B3LYP predicts that InBN2 (P-4m2) has a computed minimum direct band gap of 2.466 eV.
GGA-PBEsol predicts that GaBP2 (R3m) (ε_[11-20] = +4.5%, uniaxial) (remark: doubtful: the gap is so narrow that the bands may be crossed or inverted) has a computed minimum direct band gap of 0.812 eV.
GGA-PBEsol gives lithium zinc arsenide (LiZnAs) (F-43m) (lattice fixed to that of LiZnP) a computed minimum direct band gap of 1.242 eV. Experiment gives unstrained LiZnAs (F-43m) a band gap of 1.51 eV (300 K, optical absorption edge).
GGA-PBEsol gives potassium tantalate (KTaO3) (Pm-3m) (+0.75% biaxial strain parallel to (001)) a computed minimum direct band gap of 2.667 eV. In experiments on unstrained KTaO3 (Pm-3m), the smallest direct gap is 4.15 eV (295 K, spectroscopic ellipsometry).
GGA-PBEsol predicts that ordered Cd0.5Zn0.5S (P-4m2) has a computed minimum direct band gap of 1.370 eV.
r2SCAN meta-GGA gives AlB2N2P (P3m1) ((0001) in-plane biaxial strain of +1.5%, no out-of-plane cell relaxation) a computed minimum direct band gap of 1.566 eV.
GW (G0W0 from PBE) gives zinc-blende ZnSe (F-43m) (+2% uniaxial strain along [001], other dimensions held) a computed minimum direct band gap of 2.236 eV. Experimentally, unstrained ZnSe (F-43m) has a band gap of 2.69 eV (bulk, UV-Vis absorption).
HSE06@PBE gives BN (P-6m2) a computed minimum direct band gap of 5.805 eV. Experimentally, BN (hexagonal (layered), P63/mmc) has a smallest direct gap of 6.42 eV (film, 300 K, photocurrent excitation spectroscopy).
GGA-PBEsol gives B1 cesium fluoride a computed minimum direct band gap of 5.632 eV.
WC gives cubic indium phosphide (F-43m) a computed minimum direct band gap of 0.522 eV. In experiments on InP (F-43m), the band gap is 1.3 eV (p-type).
HSE06@PBE predicts that Ba2NH (R-3m) (+1% biaxial strain in the (0001) plane) has a computed minimum direct band gap of 2.332 eV.
GW (G0W0 from PBE) gives rutile tin dioxide a computed minimum direct band gap of 2.367 eV. Experiment gives SnO2 (P42/mnm) a band gap of 3.6 eV (300 K, optical).
GGA-PBEsol gives B1 cesium chloride a computed minimum direct band gap of 4.926 eV. Measurements on CsCl (Pm-3m) find a band gap of 8.2 eV.
HSE06@PBE gives antifluorite sodium telluride (ε_[110] = -0.8%, uniaxial) a computed minimum direct band gap of 2.831 eV.
B3LYP predicts that delafossite copper aluminum oxide (R-3m) has a computed minimum direct band gap of 4.461 eV.
WC gives Al2PSb (P-4m2) (+1.5% uniaxial strain along [001]) a computed minimum direct band gap of 0.550 eV.
HSE06@PBE gives Ca2AsBr (R-3m) a computed minimum direct band gap of 2.259 eV.
GGA-PBEsol predicts that wurtzite zinc oxide (under 5 GPa pressure) has a computed minimum direct band gap of 0.727 eV. Experimentally, ZnO (P63mc) at ambient pressure has a band gap of 3.4 eV (0 K).
GLLB-SC predicts that Mg3NF3 (Pm-3m) (-1.2% biaxial strain parallel to (111)) has a computed minimum direct band gap of 7.237 eV.
HSE06@PBE predicts that hexagonal rubidium antimonide (P63/mmc) has a computed minimum direct band gap of 0.805 eV. Measurements on Rb3Sb (cubic, Li3Bi type, Fm-3m) find a band gap of 1.0 eV (p-type).
PBE0 predicts that orthorhombic iron disulfide (under 5 GPa pressure) has a computed minimum direct band gap of 3.489 eV.
GW (G0W0 from PBEsol) gives ScAgSe2 (P-3m1) a computed minimum direct band gap of 1.941 eV.
GGA-PBE gives delafossite silver indium oxide (under 16 GPa pressure) a computed minimum direct band gap of 1.128 eV. Experiment gives AgInO2 (3-layer polytype, R-3m) at ambient pressure a smallest direct gap of 3.0 eV (powder, diffuse reflectance).
PBE+D3 gives zinc blende gallium phosphide (F-43m) (under 1 GPa pressure) (remark: doubtful) a computed minimum direct band gap of 1.832 eV. Experiment gives GaP (F-43m) at ambient pressure a smallest direct gap of 2.78 eV (E0 end point of the alloy series).